First-principles data

| Crystal | Symmetry | System | Theory | Remark | Result | lab value |
|---|---|---|---|---|---|---|
| Ga2Al4N5P | P3m1 | biaxially strained by +0.75% in the (11-20) plane | r2SCAN | - | lattice constant a 3.247 Å; c-axis lattice parameter 16.09 Å; density 3.962 g/cm3; average nearest-neighbor distance 1.942 Å; smallest first-neighbour distance of nitrogen 1.896 Å; largest N–ligand distance in the first coordination shell 1.980 Å | - |
| MgCd3Te2SSe | Pm | - | LDA | - | V/N 29.0 Å³ per atom | - |
| barium metasilicate (BaSiO3) | R-3m | -4.5% uniaxial deformation along [1-100], cell otherwise fixed | r²SCAN+D4 | - | static k value 14.8 | unstrained BaSiO3 (P212121): static permittivity 11.1 (polycrystal, 92.4% dense, Hakki-Coleman resonator) |
| LiLa2CuO2Te2 | P-4m2 | - | rMS-RPBEl | - | harmonic mean of the directional hole effective masses 0.490 mₑ | - |
| ordered Cs0.5Rb0.5VN2 | F-43m | +2% uniaxial strain parallel to [110] | MS1 | - | calculated E_g^dir 0.808 eV | - |
| Ca2TeH2 | I4/mmm | - | RPA@r²SCAN | - | formation enthalpy -1.12 eV atom⁻¹ | - |
| HfZr3CN3 | P3m1 | - | PBEsol | - | bulk elastic modulus 255 GPa | - |
| NiPS | P3m1 | - | r²SCAN+rVV10 | - | density 4.637 g/cm3; average nearest-neighbor distance 2.243 Å; lattice constant a 3.401 Å; c-axis lattice parameter 4.352 Å; average distance from the S site to its 3 nearest neighbors 2.271 Å | - |
| L12 NbRh3 | - | - | SCAN | doubtful: it includes the strain energy of another functional's geometry | formation enthalpy -0.61 eV atom⁻¹ | - |
| PbLaZnNbO6 | R3 | - | PBEsol | - | static k value 42.4 | - |
| ε-Cu3Sn | Pmmn | under biaxial strain of +1.6% in the (001) plane, other dimensions fixed | PBEsol | without LO-TO splitting | ω_max(Γ) 204 cm^-1 | - |
| zinc silicate-III | - | biaxially strained by +0.5% in the (010) plane | DD-PBE0 | - | calculated band-gap energy 6.31 eV | unstrained Zn2SiO4 (willemite, R-3): band gap 5.4 eV |